Simulation summary

WC-type VN (space group P-6m2, #187) | PBE | average electron speed at the Fermi level 2.433 10⁵ m/s
B2 NiAl (space group Pm-3m), -2% uniaxial strain along [110] | PBEsol | mean density of states in a window of roughly ±0.2 eV centred on EF 0.407 states/eV per atom | average electron speed at the Fermi level 7.092 10⁵ m/s | strain energy Es 3.862 meV/atom | σ_uniaxial (tensile > 0) -5.043 GPa
orthorhombic AuNi2Ir (space group Pmmm, #47) | PW91 (remark: doubtful) | net spin moment 0.22 μB per atom
NaAuCl2 (space group Amm2), at 1 GPa | LDA | mean density of states in a window of roughly ±0.2 eV centred on EF 0.104 states/eV per atom
trigonal Nb2HfN3 (space group P-3m1, #164), under 5 GPa pressure | r2SCAN | a-axis lattice constant 3.123 Å | c lattice constant 7.684 Å | mass density 10.40 g/cm³ | average nearest-neighbour interatomic distance 2.203 Å | shortest Nb–X distance (X in the first shell) 2.203 Å | longest center-to-vertex distance in the Nb coordination polyhedron 2.228 Å
tetragonal SnTiPb2O6 (space group P4/mmm, #123) | PBEsol | hole eff. mass (directional harmonic avg.) 0.468 m_e
tetragonal NbZrPb2O6 (space group P4/mmm, #123), +1.2% axial strain in the [100] direction | PET-OMAD-S (machine-learned potential) | strain energy Es 0.823 meV/atom | σ_uniaxial (tensile > 0) 1.584 GPa
TaTi2CN2 (space group P3m1) | MACE-MPA-0 (machine-learned potential) | shear modulus (VRH average) 88.90 GPa | Young's modulus (Voigt–Reuss–Hill average) 240.9 GPa | elastic stiffness constant C11 495.8 GPa | elastic stiffness constant C12 181.4 GPa | elastic stiffness constant C13 128.7 GPa | elastic stiffness constant C33 623.9 GPa
hexagonal BN, -0.8% axial strain in the [1-100] direction | rev-vdW-DF2 | volume 8.9 Å3/atom [observed: unstrained BN (P63/mmc): volume 9.04 Å³/atom (diffraction)]
rhombohedral ordered Sn0.3Si0.7 (space group R3m, #160), (0001) in-plane biaxial strain of -0.75% | LDA (remark: doubtful: the gap is so narrow that the bands may be crossed or inverted) | calculated lowest direct bandgap 0.142 eV
trigonal TiTaC (space group P3m1, #156) | LDA | mean density of states in a window of roughly ±0.2 eV centred on EF 0.969 states/eV per atom | average electron speed at the Fermi level 2.701 10⁵ m/s
rhombohedral Al7Mg (space group R-3m, #166) | LDA | volume 16.4 Å3/atom
CuInGeSe4 (space group I-4), +2% biaxial strain in the (001) plane | SevenNet-0+D3(BJ) (machine-learned potential) | strain energy Es 1.832 meV/atom | avg. in-plane stress (+ = tension) 0.577 GPa
monoclinic Si3C5 (space group Cm, #8) | rev-vdW-DF2 | mass density 2.587 g/cm³ | average nearest-neighbour interatomic distance 1.592 Å | a-axis lattice constant 11.83 Å | b-axis length 3.015 Å | c lattice constant 5.206 Å | β (conventional cell) 93.69 °
cubic FeAl3La4O12 (space group Im-3m, #229) | r2SCAN | net spin moment 0.05 μB per atom
rhombohedral ordered TiPtGe0.5Si0.5 (space group R3m, #160), (11-20) in-plane biaxial strain of -1% | GLLB-SC (remark: doubtful: the pseudopotential, basis or grid may have caused an error) | conduction-band effective mass 0.54 m_e
LiCaCrF6 (space group P-31c), +6.75% shear strain between [1-100] and [0001] | HSE06 | calculated Eg 6.00 eV
cubic TiNi4GeO8 (space group F-43m, #216) | rigid-ion Morse (force field) (remark: not the ground state) | wavenumber of the lowest-lying optical phonon at the Brillouin zone centre (negative if imaginary) 158.2 1/cm
WMoSe4, sheet, +1% biaxial strain in its plane | LDA | calculated Eg 1.41 eV
TaPtSe4 (space group P2/m) | PBE+D3(BJ) | formation energy per atom -0.44 eV atom⁻¹
Sb2S3, isolated sheet | TPSS | ionization energy 5.38 eV
trigonal AlGa3Sc2N6 (space group P3m1, #156) | RPBE | calculated Eg 1.43 eV
rhombohedral LaGaO3 (space group R-3c), -0.75% biaxial strain in the (0001) plane | MACE-MPA-0 (machine-learned potential) | volume 12.0 Å3/atom [observed: unstrained LaGaO3 (R-3c): volume 11.91 Å³/atom (diffraction)]
CoCl2, isolated sheet | HSE06 | largest atomic spin magnetic moment 2.654 Bohr magnetons